First-principles data

PW91 predicts that the (11-20) surface of zinc silicon nitride (ZnSiN$_{2}$) (space group #160) (thickness t = 9.3 Å) has a computed band gap of 1.22 eV.

PBE0@PBE gives a two-dimensional structure of rhombohedral indium monoselenide (thickness 1 layer) a computed band gap of 3.00 eV. Experiment gives InSe (gamma, layered, R3m) an optical gap of 1.48 eV (few layers, 5 layers, 300 K, photoluminescence).

r2SCANh predicts that silicon ditelluride (SiTe$_{2}$) (space group #122) has a computed band gap of 1.81 eV.

PBEsol gives Hf1 Se1 (11-20) (space group #187) (thickness t = 8.7 Å) a computed band gap of 0.00 eV.

HSE06 gives a (001)-oriented film of zirconium disilicide (ZrSi$_{2}$) (roughly 9 angstroms thick) a computed band gap of 0.00 eV.

HSE06 predicts that a two-dimensional structure of I2 In1 Tl1 has a computed band gap of 2.90 eV.

WC predicts that cadmium(II) oxide (CdO) (space group #225) has a computed band gap of 0.00 eV. Measurements on CdO (Fm-3m) find a band gap of 0.84 eV (rocksalt, 300 K, indirect).

rev-vdW-DF2 gives Pt1 Si1 Ti1 (space group #216) a computed band gap of 0.95 eV.

HSE06 gives the (100) surface of lanthanum copper oxysulfide (LaCuOS) (space group #129) (thickness t = 7.9 Å) a computed band gap of 2.76 eV. As measured, bulk LaCuOS (tetragonal, P4/nmm) has a band gap of 3.14 eV (direct).

PBE gives 211 MAX phase Zr$_{2}$AlC (11-20) (thickness t = 4.9 Å) a computed band gap of 0.00 eV.

HSE06 predicts that α-quartz silicon dioxide (10-10) (thickness t = 10.0 Å) has a computed band gap of 5.61 eV. Experimentally, bulk SiO2 (quartz, P3121) has a band gap of 9.0 eV (approximate).

r²SCAN gives alpha-ytterbium dihydride (remark: 4f levels left out) a computed band gap of 3.26 eV.

PW91 predicts that Br1 Cu3 I2 (100) (space group #44) (thickness t = 8.5 Å) has a computed band gap of 1.32 eV.

PBE+rVV10L predicts that TaNbN (space group P4/nmm) has a computed band gap of 0.00 eV.

PBEsol gives H1 I1 Li2 O1 (001) (space group #62) (thickness t = 9.7 Å) a computed band gap of 3.84 eV.

rSCAN gives a (010)-oriented film of Re1 W1 (≈9-Å-thick layer, film plane {110} in the underlying cubic frame, outermost Re exchanged for Ru) a computed band gap of 0.00 eV.